Computed values

monoclinic Cd$_6$S$_3$Se$_2$Te [Cm, no. 8], under uniaxial strain of +0.5% in the [100] direction by LDA (remark: doubtful: the gap is so narrow that the bands may be inverted) -> CBM effective mass 0.06 m0
monoclinic Ge$_3$Si$_3$N$_8$ [C2, no. 5], under uniaxial strain of +2.4% in the [001] direction by PBE -> CBM effective mass 0.38 m0
α-SnCN$_2$H$_5$I$_3$ [Amm2, no. 38], under uniaxial strain of +3% in the [010] direction by mBJ -> CBM effective mass 0.25 m0
ferroelectric NaNO$_2$, under uniaxial strain of +2% in the [010] direction by PBE (remark: doubtful) -> CBM effective mass 3.23 m0
monoclinic Y$_2$Al$_3$BN$_6$ [Cm, no. 8], constrained to the In$_2$Al$_3$BN$_6$ lattice by LDA -> CBM effective mass 0.87 m0
rhombohedral ScAlO$_3$ [R3m, no. 160], under uniaxial strain of -2% in the [11$\bar{2}$0] direction by PBEsol (remark: doubtful) -> CBM effective mass 1.51 m0
monoclinic BaSnP$_2$O$_8$ [C2/m, no. 12], under uniaxial strain of -1.5% in the [010] direction by PBE -> CBM effective mass 0.69 m0
monoclinic K$_2$WO$_4$ [C2/m, no. 12], +1.6% equibiaxial strain in (001), other strain components zero by PBEsol -> CBM effective mass 0.59 m0
TeO$_2$, sheet by PBE (remark: doubtful) -> CBM effective mass 0.61 m0
cubic NaLaHfTiO$_6$ [F$\bar{4}$3m, no. 216] by PBEsol -> CBM effective mass 0.60 m0
tetragonal HfO$_2$ [P4$_2$/nmc, no. 137], ε$_{biax}$ = -3.6% in the (100) plane by LDA -> CBM effective mass 0.66 m0
HfZrO4 [Pc] by PBE (remark: doubtful) -> CBM effective mass 2.00 m0
CuAlO2 [R-3m], on the lattice of CuCrO2 by PBE -> CBM effective mass 0.61 m0
alpha-Sr3P2O8 [R-3m], -0.8% biaxial strain in the (0001) plane by PBE -> CBM effective mass 0.43 m0
ZnO [P42/mnm] by r2SCAN -> CBM effective mass 0.20 m0; vs experimental value: ZnO (P63mc): electron mass = 0.3 m_e
PbCdBr$_4$, sheet, both in-plane lattice constants changed by -0.5% by PBEsol -> CBM effective mass 0.53 m0